Computed values

[PET-OMAD-S (machine-learned potential)] rhombohedral AgPd₄ [R3̄m], -1% strain applied along the [112̄0] axis: volume per atom = 14.9 Å³ per atom
[r2SCAN] wurtzite HgTe [P63mc]: ρ = 7.648 g/cc, mean nearest-neighbour distance = 2.848 Å, cell parameter a = 4.644 Å, lattice parameter c = 7.629 Å, average nearest-neighbor distance at the 4-coordinate Te site = 2.850 Å [measured: HgTe (coloradoite, F-43m): density = 8.07 g/cm³ (natural mineral)]
[MACE-MPA-0 (machine-learned potential)] Gd6TaO12 [R-3]: G_VRH = 60.89 GPa, Young's modulus (Voigt–Reuss–Hill average) = 160.4 GPa, elastic stiffness constant C11 = 229.5 GPa, elastic stiffness constant C12 = 114.6 GPa, elastic stiffness constant C13 = 93.85 GPa, elastic stiffness constant C33 = 249.6 GPa
[PBEsol] triclinic Cd₄Mg₂Se₅S [P1], using the Mg₂Hg₄Se₅S cell parameters: hole effective mass m_h* harmonically averaged over directions = 0.325 m0
[LDA] MgCd3Te4 [P-4m2], on the lattice of MgZn3Te4: calculated minimum direct band gap = 1.494 eV
[PBEsol] orthorhombic CoIr₃Ru₂ [Amm2]: magnetization M = 0.14 μB/atom
[PBEsol] CaMgCo4 [F-43m], +1.5% uniaxial strain along [001], other dimensions held: strain energy E_s = 1.408 meV/atom, σ_uniaxial (tensile > 0) = 2.418 GPa
[MEAM (force field)] rhombohedral PtFe [R3̄m]: volume per atom = 13.5 Å³ per atom [measured: PtFe (P4/mmm): volume = 13.80 Å³/atom (diffraction)]
[LDA] monoclinic In₂Au₃Co [Cm]: density of states N(E) averaged over approximately E_F ± 0.4 eV = 0.565 states/eV per atom, spin polarization near the Fermi level = -27.56 %, largest atomic spin magnetic moment = 1.367 Bohr magnetons
[OFR2] rhombohedral ZrLaO₂ [R3̄m] (remark: doubtful: it includes the strain energy of another functional's geometry): formation energy = -2.73 eV atom⁻¹
[PBEsol] cubic SnPb₃O [Pm3̄m]: volume per atom = 25.0 Å³ per atom
[HISS] tetragonal Mo₆Ta [I4/mmm]: calculated band gap = 0.00 eV
[PBEsol] rhombohedral Al₂NiRu₄W [R3̄m], (101̄0) biaxial strain, ε = -1.2%: volume per atom = 13.1 Å³ per atom
[r2SCAN] cubic Zn₇CaO₁₂ [Im3̄]: reflectance at 589 nm = 62.62 %, index of refraction n for 589 nm light = 0.971, Im(ñ) at 589 nm = 2.551, index of refraction n for 193 nm light = 1.584, Im(ñ) at 193 nm = 0.306
[PET-OMat-S (machine-learned potential)] rhombohedral CuTiB [R3m]: bulk modulus B_0 = 148 GPa
[r2SCAN+D3(BJ)] Sn2WMoS8 [P3m1], -1.5% uniaxial strain along [1-100], other dimensions held: strain energy E_s = 3.016 meV/atom, σ_uniaxial (tensile > 0) = -3.093 GPa
[r2SCAN] rhombohedral Au₃TeSe₃Br [R3m], using the Ag₃TeSe₃Br cell parameters (remark: doubtful: the cell's symmetry or starting geometry may have kept it from a lower structure): density of states N(E) averaged over approximately E_F ± 0.2 eV = 0.075 states/eV per atom
[HSE06+D3(BJ)] C8H5ClN2O6 [P-1]: calculated minimum direct band gap = 3.785 eV
[r2SCAN] tetragonal SnPt₄Sc₅ [P4/mmm], +2.4% uniaxial deformation along [100], cell otherwise fixed: mean nearest-neighbour distance = 2.895 Å, shortest bond length from Sc to its first coordination sphere = 2.851 Å, distance from scandium to the furthest atom in its first coordination sphere = 3.348 Å
[r2SCAN] monoclinic WTiZr₂N₄ [C2/m]: formation energy = -1.48 eV atom⁻¹
[PET-MAD-S 1.6 (machine-learned potential)] triclinic AlInAg₂S₂TeSe [P1]: bulk modulus B_0 = 51 GPa
[PBEsol] monoclinic PbSr₂O₂S₂ [C2/m]: calculated minimum direct band gap = 1.444 eV
[HSE12+SOC] B2 YMg [Pm3̄m]: volume per atom = 27.7 Å³ per atom [measured: volume = 27.65 Å³/atom (diffraction)]
[r2SCAN+rVV10] ThFe2Si2 [I4/mmm] (remark: doubtful: it includes the strain energy of another functional's geometry): formation energy = -0.54 eV atom⁻¹